First-principles data

Task: estimate the DFT (PBEsol) result for TiRu in P4/nmm, No. 129.
Answer: average volume per atom 15 Å³ per atom
Experiment gives TiRu (Pm-3m) a volume of 14.47 Å³/atom (diffraction).

Task: estimate the MACE-MPA-0 (machine-learned potential) result for PdFe2 in C2/c, No. 15.
Answer: average volume per atom 13 Å³ per atom

Q: What does DFT (PBEsol) give for La2CoZrO6 in P4/mmm, No. 123 (remark: doubtful)?
A: The ΔH_f is -2.9 eV atom⁻¹.

Q: What does DFT (PBEsol) give for Ba2Fe2OS2F2 in I4/mmm, No. 139?
A: The length of lattice vector a is 4.045 Å, the c-axis length is 19.10 Å, the volumetric mass density is 5.362 g/cm3, the average nearest-neighbor distance ⟨d_NN⟩ is 2.402 Å, the shortest S–X distance (X in the first shell) is 2.575 Å and the largest S–ligand distance in the first coordination shell is 2.575 Å.
Measurements on Ba2Fe2OS2F2 (I4/mmm) find a = 4.124, c = 19.088 Å (diffraction).

Q: What does DFT (PBEsol) give for dhcp Co?
A: The magnetization M is 1.6 Bohr magnetons per atom.
When Co (close-packed cubic, Fm-3m) is measured, the saturation moment per atom is 1.7 μB.

Task: estimate the DFT (LDA) result for Mn5CdTe in P4/mmm, No. 123 (remark: doubtful: it includes the strain energy of another functional's geometry).
Answer: ΔH_f 0.5 eV atom⁻¹

Task: estimate the HSE06@PBE result for Na2KAlF6 in Fm-3m, No. 225.
Answer: calculated E_g (direct) 7.500 eV

Q: What does LAK give for Ba2TiSnO6 in P4/mmm, No. 123 (ε_[110] = +1.5%, uniaxial) (remark: doubtful)?
A: The effective mass of electrons is 0.79 m0.

Task: estimate the PET-OMat-S (machine-learned potential) result for MnCoC2O6 in R-3, No. 148 (remark: not the ground state).
Answer: incompressibility 105 GPa

Q: What does DFT (PBEsol) give for TaNbO5 in Pm, No. 6 ((001) plane strained biaxially by -0.8%)?
A: The energy relative to the unstrained structure is 2.310 meV/atom and the half-trace of the in-plane stress tensor (compression negative) is -3.256 GPa.

Task: estimate the PBE+D2 result for Se in Pmc21, No. 26 (at 1.5 gigapascals) (remark: doubtful).
Answer: avg. Fermi velocity v_F 11.69 10⁵ m/s

Task: estimate the PET-MAD-S 1.6 (machine-learned potential) result for ordered Cd0.5Zn0.5Te in R3m, No. 160.
Answer: average volume per atom 32 Å³ per atom

Q: What does MEAM (force field) give for dhcp Al in P63/mmc?
A: The average volume per atom is 17 Å³ per atom.
Experiment gives Al (Fm-3m) a volume of 16.60 Å³/atom (diffraction).

Task: estimate the WC result for AlIn3P4 in P-43m.
Answer: average volume per atom 24 Å³ per atom

Task: estimate the DFT (PBEsol) result for hexagonal GdCl3 (ε_[0001] = -1%, uniaxial).
Answer: magnetization M 1.8 Bohr magnetons per atom
Measurements on unstrained GdCl3 (P63/m) find a saturation moment per atom of 1.75 μB.

Task: estimate the rSCAN result for LiLaAg2 in P4/mmm, No. 123 (uniaxially strained by +1.6% along [110], zero transverse strain).
Answer: N(E) within ~0.2 eV of E_F 0.648 states/eV per atom, avg. Fermi velocity v_F 5.273 10⁵ m/s, energy relative to the unstrained structure 0.969 meV/atom and uniaxial stress (tension positive) 0.858 GPa

Q: What does DFT (PBEsol) give for SrH2 in Pnma (on the lattice of BaH2)?
A: The average nearest-neighbor distance ⟨d_NN⟩ is 2.574 Å and the mean bond length between the Sr site and its 9 nearest neighbours is 2.739 Å.

Q: What does rev-vdW-DF2 give for PtNi4Ti5 in P4/mmm, No. 123 (lattice fixed to that of PtNi4Al5)?
A: The N(E) within ~0.2 eV of E_F is 1.297 states/eV per atom.

Task: estimate the DFT (PBEsol) result for La2NiSiO6 in P4/mmm, No. 123 (remark: not the ground state).
Answer: average volume per atom 11 Å³ per atom

Q: What does DFT (PBEsol) give for GaAlSb2 in Pm (-0.8% uniaxial strain along [010])?
A: The average volume per atom is 29 Å³ per atom.

Q: What does PET-OMAD-S (machine-learned potential) give for ordered Ti0.75Zr0.25Si in Pmmm, No. 47 (remark: without LO-TO splitting)?
A: The highest phonon wavenumber at q = 0 (without LO–TO splitting) is 376 1/cm.

Task: estimate the DFT (PBEsol) result for NiCu2Zn in P4/mmm, No. 123 (remark: doubtful).
Answer: avg. Fermi velocity v_F 6.341 10⁵ m/s

Q: What does WC give for BiF3 in Fm-3m?
A: The average volume per atom is 12 Å³ per atom.
When it is measured, the volume is 12.10 Å³/atom (295 K, diffraction).

Q: What does SevenNet-l3i5 (machine-learned potential) give for GaB3As2Sb2 in P3m1, No. 156 (ε_[0001] = -1.6%, uniaxial)?
A: The average volume per atom is 18 Å³ per atom.

Q: What does r2SCAN+D3(BJ) give for GaB2N2P in P3m1, No. 156?
A: The ΔH_f is -0.7 eV atom⁻¹.

Task: estimate the DFT (PBE) result for ordered PtS0.5Se1.5 in P-1, No. 2 (remark: doubtful: it includes the strain energy of another functional's geometry).
Answer: relative energy E_rel (reference: P21/m ordering) 1.843 meV/atom

Q: What does HSE06@PBE give for MgZn2O3 in P63mc, No. 186 ((10-10) plane strained biaxially by +3%)?
A: The calculated band gap is 2.8 eV.
As measured, MgZn2O3 (alloy, P63mc) has a band gap of 3.99 eV (film, optical transmission).

Task: estimate the DFT (PBEsol) result for tetragonal PbTiO3 in P4mm, No. 99 (ε_[110] = +1.6%, uniaxial) (remark: doubtful).
Answer: effective mass of electrons 0.78 m0

Task: estimate the DFT (PBE) result for HfVO4 in P-421m.
Answer: magnetization M 0.2 Bohr magnetons per atom

Q: What does revTPSS give for Li2MnCoAs2 in P-4m2 (-1.2% biaxial strain in the (001) plane) (remark: doubtful)?
A: The magnetization M is 0.4 Bohr magnetons per atom.

Task: estimate the MACE-MPA-0 (machine-learned potential) result for SrLa2HfO6 in P21/c, No. 14.
Answer: incompressibility 106 GPa

Task: estimate the hybrid DFT (HSE06) result for InAl2As2Sb in Imm2, No. 44 (ε_[001] = -3%, uniaxial).
Answer: calculated band gap 1.2 eV